Calculations on rhombohedral LuOPZn (R-3m, #166) (uniaxial [1-100] strain of -0.8%) with PBEsol yield a mean atomic volume of 15.4 Å³/atom. Calculations on cubic HfK2O6W (Fm-3m, #225) with r2SCAN yield a softest optical mode frequency at q = 0 (negative if unstable) of 116.8 cm⁻¹, an average high-frequency dielectric constant of 4.810, a directionally averaged long-wavelength refractive index of 2.193 and a birefringence (ne − no) of 0.000. With TASK, we obtain for tetragonal GaAsO4 (gallium arsenate) (I-4, #82) (using the GaVO4 cell parameters) a calculated min. direct gap of 4.686 eV. With r2SCAN, we obtain for trigonal CsK2O8P2Sc (P-3m1, #164) (uniaxial [11-20] strain of -1.2%) a strain averaged over the two transverse directions of 0.428 %. Calculations on Ba2P (I4/mmm) with HSE06 (remark: without LO-TO splitting) yield a highest-frequency Γ mode without LO–TO splitting of 221 cm⁻¹. With r2SCAN, we obtain for tetragonal As2PbZn (I-42d, #122) (at p = 2 GPa) a density of states within about 0.2 eV of the Fermi energy of 0.024 states/eV per atom. With r2SCAN, we obtain for tetragonal GaInNa2Te4 (I-4, #82) (at p = 8 GPa) a calculated min. direct gap of 0.790 eV. Calculations on RuO4 (C2/c) (at 3 GPa) with r²SCAN+D3(BJ) yield a softest optical mode frequency at q = 0 (negative if unstable) of 68.98 cm⁻¹. Calculations on tetragonal Cs2I4Se (I4/mmm, #139) (biaxial ε∥ = +2.4%, (001) plane) with r²SCAN+D3(BJ) yield a softest optical mode frequency at q = 0 (negative if unstable) of 14.89 cm⁻¹, an average high-frequency dielectric constant of 3.589 and a directionally averaged long-wavelength refractive index of 1.895. With LDA, we obtain for InGa3Al3P7 (R3m) a calculated min. direct gap of 0.986 eV. With PBEsol, we obtain for cubic Ba3BiO (Pm-3m, #221) a mean atomic volume of 30.9 Å³/atom. Calculations on TiNbGe (Ima2) with r2SCAN yield a formation enthalpy of -0.56 eV per atom. Calculations on orthorhombic Ag2MgS4Si (Pmn2_1, #31) with r2SCAN yield an electron band mass of 0.25 mₑ. When Li2PdO2 (Immm) is measured, the volume is 10.41 Å³/atom (diffraction). Calculations on Li2PdO2 (Immm) with PET-OMat-S (machine-learned potential) yield a mean atomic volume of 10.6 Å³/atom. With PBEsol, we obtain for tetragonal C5Ti4W (I4/m, #87) an intrinsic resistivity at 300 K of 21.1 μΩ cm. Calculations on cubic AlIrTiZn (F-43m, #216) with r2SCAN (remark: without LO-TO splitting) yield a highest-frequency Γ mode without LO–TO splitting of 297 cm⁻¹. Calculations on BeOsSi (I4mm) with N12 yield a bulk modulus of 260 GPa. Calculations on LaNi2BiC (Cmcm) with PBEsol yield a mean atomic volume of 17.5 Å³/atom. With r2SCAN, we obtain for wolframite indium tantalate (P2/c, #13) (biaxial ε∥ = +0.5%, (001) plane) a softest optical mode frequency at q = 0 (negative if unstable) of 107.5 cm⁻¹. As measured, unstrained SiO2 (P42/mnm) has an optical gap of 8.75 eV (single crystal, 290 K, optical absorption threshold). Calculations on moganite (silica) (C2/c, #15) ((100) plane strained biaxially by +3%, remaining dimensions unchanged) with HSE06 yield a calculated min. direct gap of 7.768 eV, an energy relative to the unstrained structure of 4.317 meV per atom and a mean in-plane normal stress in the tension-positive convention of 1.986 GPa. Calculations on MgCdHg2Se4 (I-42m) (-0.8% uniaxial strain along [100]) with PBEsol yield a calculated Eg of 0.17 eV. Calculations on tetragonal Ag4SbSn (P4mm, #99) with MACE-MPA-0 (machine-learned potential) yield a formation enthalpy of 0.01 eV per atom. With HSE06, we obtain for BaAgZn2 (Fm-3m) (on the lattice of BaMgZn2) a density of states within about 0.2 eV of the Fermi energy of 0.842 states/eV per atom and a mean magnitude of the group velocity on the Fermi surface of 4.487 10⁵ m/s. As measured, STi2 (Pnnm) has a volume of 14.72 Å³/atom (diffraction). With r²SCAN+SOC, we obtain for hexagonal STi2 (P6_3/mmc, #194) a mean atomic volume of 16.1 Å³/atom.